Computed values

DFT (PBE) gives hexagonal Co<sub>6</sub>Cd<sub>4</sub>B (space group P6<sub>3</sub>/mmc) a V/N of 14.7 A^3/atom. rev-vdW-DF2 predicts that monoclinic AlB<sub>2</sub>N<sub>3</sub> (space group C2/m) has a V/N of 10.4 A^3/atom. r2SCAN meta-GGA gives Ni3Sn (space group Fm-3m) a D(E) averaged from about 0.2 eV below to about 0.2 eV above E<sub>F</sub> of 0.662 states/eV per atom and an average electron speed at the Fermi level of 4.956 10⁵ m/s. DFT (PBE) gives a 2D sheet of SnSSe (+2.25% in-plane uniaxial strain perpendicular to the shortest lattice vector, other dimensions fixed) an EA of 5.40 eV. DFT-LDA predicts that cubic potassium hexachlorotellurate (P = 1 GPa) has a conduction-band effective mass of 0.39 mₑ. DFT-LDA predicts that trigonal TaNb<sub>2</sub>TiCo<sub>8</sub> (space group P3m1) has a magnetic moment per atom of 0.14 μB per atom. DFT (PBE) predicts that orthorhombic Ni<sub>5</sub>Si<sub>3</sub> (space group Cmmm) (remark: doubtful: it includes the strain energy of another functional's geometry) has an E<sub>form</sub> of -0.46 eV/atom. HSE06@PBE gives Na3SI (space group R3) (on the lattice of Ag3SI) a calculated band gap of 4.02 eV. DFT (PBE) predicts that rhombohedral BeZn<sub>3</sub>Hg<sub>3</sub>S<sub>7</sub> (space group R3m) has an E<sub>form</sub> of -0.51 eV/atom. r2SCAN meta-GGA predicts that MgCdZn2Te4 (space group Cm) (+1.5% biaxial strain in the (001) plane) has a V/N of 31.9 A^3/atom. HSE06 hybrid DFT predicts that reidite (ZrSiO4) (space group I41/a) has a calculated minimum direct band gap of 6.177 eV. DFT (PBEsol) predicts that orthorhombic PdSeS (space group Pca2<sub>1</sub>) (remark: doubtful: it includes the strain energy of another functional's geometry) has an E<sub>form</sub> of -0.27 eV/atom. PBE0 gives AlB3N4 (space group P-6m2) (at 4 GPa) a calculated band gap of 5.57 eV. MACE-MPA-0+D3(BJ) (machine-learned potential) predicts that NbAs (space group I41md) (on the lattice of NbP) has a VRH shear modulus G of 135.2 GPa, an E<sub>Hill</sub> of 358.9 GPa, a C<sub>11</sub> of 548.4 GPa, a C<sub>12</sub> of 313.2 GPa, a C<sub>13</sub> of 267.7 GPa and a C<sub>33</sub> of 389.2 GPa. EAM (force field) predicts that hexagonal AgCuAl<sub>2</sub> (space group P-6m2) (remark: doubtful: it relaxed to a cell whose proportions differ from the given one's by over 8%; without LO-TO splitting) has a highest-frequency Γ mode without LO–TO splitting of 275 1/cm. MACE-MPA-0 (machine-learned potential) gives orthorhombic Mn<sub>2</sub>Fe<sub>2</sub>N (space group Cmmm) a lowest Γ-point phonon frequency excluding acoustic modes (imaginary reported as negative) of 17.92 1/cm. HSE06 hybrid DFT predicts that orthorhombic ordered Hg<sub>0.2</sub>Zn<sub>0.8</sub>Se<sub>0.8</sub>Te<sub>0.2</sub> (space group Imm2) (biaxial ε<sub>∥</sub> = +1.2%, (001) plane) has a calculated minimum direct band gap of 1.322 eV. PET-OMAD-S (machine-learned potential) gives cubic Mo<sub>6</sub>GaSb (space group Pm-3) a compression modulus of 231 GPa. PBE+U gives NaPbFe2F9 (space group C2/c) a V/N of 13.9 A^3/atom. HSE06 hybrid DFT gives Si2GeSn (space group P3m1) (+3% biaxial strain in the (0001) plane, other dimensions held) a calculated band gap of 0.00 eV. MEAM (force field) gives rhombohedral Fe<sub>2</sub>CoNi<sub>2</sub> (space group R-3m) a VRH shear modulus G of 69.69 GPa, an E<sub>Hill</sub> of 186.6 GPa, a C<sub>11</sub> of 311.9 GPa, a C<sub>12</sub> of 141.9 GPa, a C<sub>13</sub> of 129.0 GPa and a C<sub>33</sub> of 313.9 GPa. MACE-MPA-0 (machine-learned potential) predicts that Ca2CuSbO4 (space group P4/mmm, No. 123) has a C<sub>44</sub> of 11.31 GPa and a Poisson's ratio (Voigt–Reuss–Hill average) of 0.324. DFT (PBE) predicts that HfCrN2 (space group P-6) has a calculated band gap of 0.00 eV. DFT-LDA predicts that tetragonal YScN<sub>2</sub> (space group P4/mmm) (remark: without LO-TO splitting) has a highest-frequency Γ mode without LO–TO splitting of 542 1/cm. r2SCAN meta-GGA predicts that bcc tantalum has a D(E) averaged from about 0.2 eV below to about 0.2 eV above E<sub>F</sub> of 1.267 states/eV per atom and an average electron speed at the Fermi level of 6.118 10⁵ m/s. DFT (PBEsol) predicts that HfTaSi3Ge (space group Cm) has an E<sub>form</sub> of -0.45 eV/atom. EAM (force field) gives B2 AlNi (space group Pm-3m) (+1.5% biaxial strain in the (111) plane) a V/N of 11.6 A^3/atom. Measurements on unstrained AlNi (Pm-3m) find a volume of 11.96 Å³/atom (diffraction). PBE+D3(BJ) gives Al2NP (space group P-6m2) a lattice constant a of 3.654 angstrom, a unit-cell edge length c of 5.514 angstrom, a volumetric mass density of 2.577 g/cm^3 and an average nearest-neighbor distance of 2.110 angstrom. DFT (PBE) gives rhombohedral ordered SnZr<sub>0.5</sub>Ti<sub>0.5</sub>O<sub>3</sub> (space group R3m) (remark: doubtful: it includes the strain energy of another functional's geometry) an E<sub>form</sub> of -2.37 eV/atom. DFT-LDA predicts that tetragonal ordered PbS<sub>0.5</sub>Te<sub>0.5</sub> (space group P4/mmm) has a calculated minimum direct band gap of 0.171 eV. SCAN predicts that hexagonal VSSe (space group P6<sub>3</sub>mc) (using the SnSSe cell parameters) has a magnetic moment per atom of 0.34 μB per atom. DFT-LDA predicts that tetragonal HfMoO<sub>5</sub> (space group I4mm) has a calculated minimum direct band gap of 0.853 eV.